Simulation summary

AgCuPdBi (space group F-43m) by r²SCAN -> volume 18.0 Å³ per atom
PtSi₂C₂Sn (space group Imm2), ε_[100] = +2%, uniaxial by PET-OMat-S (machine-learned potential) -> volume 14.6 Å³ per atom
grattarolaite (Fe3PO7) (space group R3m), -1.2% biaxial strain in the (0001) plane by PBE (remark: not the ground state) -> largest spin moment on one atom 3.996 μB, energy relative to the unstrained cell 1.878 meV/atom, mean in-plane stress, positive in tension -1.736 GPa [experiment: Fe3PO7 (R3m): ordered moment 4.14 μB (for Fe, at 4.5 K, by neutron diffraction, on a powder)]
Fe2NiSi (space group F-43m), at 5 GPa by MS2 -> density of states within about 0.2 eV of the Fermi level 0.530 states/eV per atom, mean Fermi velocity 4.375 10⁵ m/s, spin polarisation near the Fermi level -24.66 %, largest spin moment on one atom 2.613 μB
Pb₃HfNb₂O₉ (space group Cmmm), in the Pb₃HfTi₂O₉ lattice by PBEsol -> density of states within about 0.4 eV of the Fermi level 0.288 states/eV per atom
TeSe₃ (space group P4/mmm), ε_[001] = -0.8%, uniaxial by LDA (remark: without LO-TO splitting) -> highest zone-center phonon frequency 172 cm⁻¹
ordered Ge₀.₅Si₂.₅N₄ (space group Pm), ε_[100] = -1.6%, uniaxial by PBE -> theoretical band gap 3.89 eV
β-tin(IV) nitride by optB88-vdW (remark: doubtful: it includes the strain energy of another functional's geometry) -> formation energy 0.22 eV per atom
Ca3PCl3 (space group Pm-3m) by PBEsol -> theoretical smallest direct gap 1.656 eV
Hf2SnSiO8 (space group Pmmm) by PBE0@PBE -> theoretical band gap 4.64 eV
NiAg₃ (space group Pm-3m) by PBEsol (remark: doubtful: it includes the strain energy of another functional's geometry) -> formation energy 0.21 eV per atom
WCrSiN (space group Pmm2), on the lattice of WMoSiN by revPBE -> density of states within about 0.2 eV of the Fermi level 0.517 states/eV per atom, mean Fermi velocity 2.564 10⁵ m/s, spin polarisation near the Fermi level 22.68 %, largest spin moment on one atom 1.508 μB
Ti₂Pd₃AlCl₂ (space group I-4m2) by optB88-vdW -> density of states within about 0.2 eV of the Fermi level 0.634 states/eV per atom
In₂GaSb₂As (space group P3m1) by PBEsol -> density 5.606 g/cm³, mean distance to the nearest neighbour 2.651 Å, lattice constant a 4.418 Å, lattice constant c 10.83 Å, mean distance from the Sb site to its 4 nearest neighbours 2.728 Å
Li4Ti2SnSiO10 (space group P-4m2) by PBEsol -> mean electron effective mass 2.20 electron masses
cubic perovskite SrTaO3 (space group Pm-3m) by PBEsol -> volume 13.0 Å³ per atom
cuprite copper(I) oxide by PBEsol (remark: without LO-TO splitting) -> highest zone-center phonon frequency 660 cm⁻¹ [experiment: highest zone-centre phonon 605 cm⁻¹ (cuprite, single crystal, infrared reflectance with Kramers-Kronig transformation)]
Al (space group Fm-3m) by PBEsol -> density of states within about 0.2 eV of the Fermi level 0.384 states/eV per atom, mean Fermi velocity 14.91 10⁵ m/s, shear modulus (Hill average) 35.39 GPa, Young's modulus (Hill average) 92.96 GPa, elastic constant C11 122.6 GPa, elastic constant C12 63.06 GPa [experiment: shear modulus 26.1 GPa (293 K), Young's modulus 70 GPa (thin rod), C11 108.2 GPa (fcc), C12 62 GPa (fcc, single crystal, 298 K)]
Y₄AlN₅ (space group C2/m) by PBE -> hole mass (harmonic mean over directions) 0.412 m_e
TaNbSe₅ (space group I4mm), external pressure of 8 GPa by MACE-MPA-0 (machine-learned potential) -> volume 25.8 Å³ per atom
WMoO₅ (space group C2/m), C2/m ordered phase, 86% dissimilar pairs by PET-OMat-S (machine-learned potential) -> shear modulus (Hill average) 72.29 GPa, Young's modulus (Hill average) 190.1 GPa, highest zone-centre vibration of the computed cell 926.9 cm⁻¹, energy relative to the Amm2 order -29.24 meV/atom, Poisson's ratio (Hill average) 0.315, longitudinal speed of sound in a polycrystal 6.657 km/s
alpha-lithia, external pressure of 12 GPa by r²SCAN -> volume 7.2 Å³ per atom [experiment: Li2O (Fm-3m) at ambient pressure: volume 8.26 Å³/atom (diffraction)]
Hf₂AuCuSi₄ (space group P-4m2), (110) plane strained biaxially by +0.8% by PET-MAD-S 1.6 (machine-learned potential) -> volume 16.1 Å³ per atom
ordered Si₀.₅Sn₀.₅ (space group Cm), (010) plane strained biaxially by -1% by PBE -> volume 27.6 Å³ per atom